Simulation summary

Task: estimate the r2SCANh result for rubidium niobate (RbNbO3) in R3m (with the lattice vectors of KNbO3).
Answer: calculated min. direct gap 4.019 eV

Q: What does DD-r2SCANH give for hafnium titanate (HfTiO4) in P2_1/m (with the lattice vectors of HfSnO4)?
A: The calculated min. direct gap is 4.827 eV.

Q: What does B3PW91 give for Be3HgTe4 in P-43m (-3% equibiaxial strain in (110))?
A: The calculated min. direct gap is 1.912 eV.

Task: estimate the HSE06 hybrid DFT result for MgAgCl3 in P-31m (+2.4% equibiaxial strain in (11-20), other strain components zero).
Answer: calculated min. direct gap 4.615 eV

Q: What does RS-DDH+SOC give for stannous chloride (SnCl2) in C2/m?
A: The calculated min. direct gap is 3.598 eV.
In the lab, SnCl2 (Pnma) shows a band gap of 3.9 eV (300 K, diffuse reflectance).

Task: estimate the HSE06 hybrid DFT result for CsPbO6I in P312 (at 10 GPa).
Answer: calculated min. direct gap 3.461 eV

Q: What does B1WC give for Sr4YSc7O16 in Pm (at 4 GPa)?
A: The calculated min. direct gap is 4.946 eV.

Task: estimate the HISS result for Sc2GaAl2N5 in R3m (on the lattice of Sc2InAl2N5).
Answer: calculated min. direct gap 3.320 eV